Computed values

DFT (PBEsol) run on KAlO2 (potassium aluminum oxide) in #33, at the lattice parameters of AgAlO2 (remark: without LO-TO splitting) finished: top optical phonon = 1064 cm-1
DFT (PBEsol) run on In4AlGaP2As4 in Cm finished: calculated band gap = 0.18 eV
HSE06 hybrid DFT run on SiAs in I4mm finished: calculated band gap = 0.00 eV; vs experiment: SiAs (C2/m): band gap = 1.45 eV (powder, diffuse reflectance)
DFT (PBEsol) run on Ga5C3N in P63mc finished: hole mass (harmonic mean over directions) = 0.434 m_e, shear modulus (Hill average) = 101.1 GPa, Young's modulus (Hill average) = 248.5 GPa, elastic constant C11 = 321.1 GPa, elastic constant C12 = 110.8 GPa
DFT (PBEsol) run on CuAuSn intermetallic in #139 (remark: without LO-TO splitting) finished: top optical phonon = 183 cm-1
DFT (PBEsol) run on Sr6SSe3Te2 in #12 finished: calculated band gap = 1.68 eV
GW (G₀W₀@HSE06) run on Zn3InAlS6 in R3m finished: calculated band gap = 1.00 eV
DFT (PBEsol) run on Ca2Cu3Sn in R-3m finished: calculated band gap = 0.00 eV
MS1 run on BaVBiO6 (barium vanadium bismuth oxide) in #149 finished: energy of formation = -2.01 eV/atom
r2SCAN+SOC run on YTiAl intermetallic in #129, at the lattice parameters of YHfAl finished: density of states within about 0.2 eV of the Fermi level = 1.178 states/eV per atom
r2SCAN meta-GGA run on LaSc2Br3At6 in Cm (remark: doubtful: it includes the strain energy of another functional's geometry) finished: energy of formation = -1.61 eV/atom
DFT (PBEsol) run on TaNbRu4Cu2 intermetallic in #139 (remark: without LO-TO splitting) finished: top optical phonon = 246 cm-1
r2SCAN meta-GGA run on Ba2FeLi in R3m finished: net moment = 0.00 μB/atom
rVV10 run on ZrPt2S2Se4 in Cm finished: energy of formation = -0.72 eV/atom
DFT-LDA run on PbO (lead oxide) in #198 finished: calculated band gap = 2.20 eV; vs experiment: PbO (α, P4/nmm): band gap = 1.96 eV (direct)
r2SCAN meta-GGA run on HfNb5Pd2 intermetallic in #71 finished: density of states within about 0.4 eV of the Fermi level = 0.981 states/eV per atom, highest zone-centre vibration of the computed cell = 223.6 cm⁻¹
HSE06 hybrid DFT run on AlSb in F-43m, at 1 GPa finished: calculated band gap = 1.76 eV; vs experiment: AlSb (zincblende, F-43m) at ambient pressure: band gap = 1.62 eV
HSE06 hybrid DFT run on MnSbO2I in #11 (remark: not the ground state; without LO-TO splitting) finished: top optical phonon = 589 cm-1
rigid-ion Morse (force field) run on Ba2TiGeO6 in #225 finished: shear modulus (Hill average) = 91.49 GPa, Young's modulus (Hill average) = 233.8 GPa, elastic constant C11 = 236.7 GPa, elastic constant C12 = 144.3 GPa, elastic constant C44 = 144.2 GPa, Poisson's ratio (Hill average) = 0.278
DFT (PBEsol) run on MgCd2Zn3Te6 (magnesium cadmium zinc telluride) in #8 (remark: without LO-TO splitting) finished: top optical phonon = 266 cm-1
DFT (PBEsol) run on ScGaZnO4 (scandium gallium zinc oxide) in #160 finished: calculated band gap = 2.37 eV
WC run on KRbAgRhF6 in #216 (remark: doubtful) finished: hole mass (harmonic mean over directions) = 6.957 m_e
HSE06 hybrid DFT run on InAl2N3 (indium aluminum nitride) in #164, ε_[11-20] = +1.6%, uniaxial finished: calculated band gap = 3.66 eV
DFT-LDA run on CsPdI3 (cesium palladium iodide) in #12 finished: calculated band gap = 0.95 eV
DFT (PBEsol) run on Fr2TlGaCl6 (francium thallium gallium chloride) in #225 finished: energy of formation = -1.49 eV/atom
MACE-MPA-0 (machine-learned potential) run on CoAlSi in P21/m, at 6 GPa (remark: without LO-TO splitting) finished: top optical phonon = 442 cm-1
r2SCAN+D3(BJ) run on PoSe2 in #12 finished: calculated band gap = 0.62 eV
r2SCAN meta-GGA run on YCo2Sn in I4/mmm, on the lattice of YRh2Sn finished: mean distance to the nearest neighbour = 2.868 Å, mean distance from the Co site to its 14 nearest neighbours = 3.056 Å
r2SCAN meta-GGA run on D019 Ni3In, +4.5% (11-20) biaxial strain, out-of-plane dimension fixed finished: calculated band gap = 0.00 eV; vs experiment: unstrained Ni3In (P63/mmc): band gap = 0 eV (a metal, no gap)
DFT (PBEsol) run on Rb6Au4BrCl in #139 finished: lowest optical phonon at the zone centre (negative if imaginary) = 11.01 cm⁻¹
HISS run on Sc2YAl2N5 (scandium yttrium aluminum nitride) in #160, (0001) biaxial strain, ε = +3% finished: calculated smallest direct gap = 3.063 eV, energy relative to the unstrained cell = 31.07 meV/atom, mean in-plane stress, positive in tension = 14.89 GPa
r2SCAN+D3(BJ) run on BaCO3 in R32, on the lattice of SrCO3 finished: calculated band gap = 5.28 eV